Simulation summary

CdSnS2 (space group R3m), +0.75% uniaxial strain along [1-100] | PBE+D3(BJ) (remark: without LO-TO splitting) | ω_max(Γ): 299 cm^-1
ordered Zr0.25Ti1.75N (space group No. 38), -3% uniaxial strain parallel to [001] | DFT-PBE (remark: without LO-TO splitting) | ω_max(Γ): 680 cm^-1
ordered Sn0.75Si0.25O2 (space group No. 65), +3% uniaxial strain parallel to [001] | DFT-PBE (remark: without LO-TO splitting) | ω_max(Γ): 750 cm^-1
InGa2As2Sb (space group Imm2), +2% biaxial strain in the (001) plane | PET-OMat-S (machine-learned potential) (remark: without LO-TO splitting) | ω_max(Γ): 232 cm^-1
RuRhAl2 (space group No. 123) | MACE-MPA-0 (machine-learned potential) (remark: without LO-TO splitting) | ω_max(Γ): 327 cm^-1
Co2PtNi (space group No. 65) | EAM (force field) (remark: without LO-TO splitting) | ω_max(Γ): 284 cm^-1
NiAs-type niobium monosulfide, (0001) plane strained biaxially by +3% | CHGNet 0.3.0 (machine-learned potential) (remark: without LO-TO splitting) | ω_max(Γ): 225 cm^-1
GeBi2Te4 (space group No. 119) | MACE-MPA-0 (machine-learned potential) (remark: without LO-TO splitting) | ω_max(Γ): 106 cm^-1 [experiment: GeBi2Te4 (R-3m): highest zone-centre phonon = 159.8 cm⁻¹ (single crystal, 4 K, Raman scattering)]
AuInI4 (space group C2/m) | MACE-MPA-0+D3(BJ) (machine-learned potential) (remark: without LO-TO splitting) | ω_max(Γ): 140 cm^-1
ordered Si0.5Ge0.5 (space group No. 51), (100) plane strained biaxially by -1.2% | DFT-PBEsol (remark: without LO-TO splitting) | ω_max(Γ): 486 cm^-1 [experiment: Si0.5Ge0.5 (diamond-type random alloy, Fd-3m): highest zone-centre phonon = 490 cm⁻¹ (film, 300 K, Raman scattering)]
ordered Ta0.75Nb0.25P (space group No. 25) | PET-OMat-S (machine-learned potential) (remark: without LO-TO splitting) | ω_max(Γ): 411 cm^-1
Cd2AsCl (space group No. 156), under 4.5 GPa pressure | PET-OMat-S (machine-learned potential) (remark: without LO-TO splitting) | ω_max(Γ): 220 cm^-1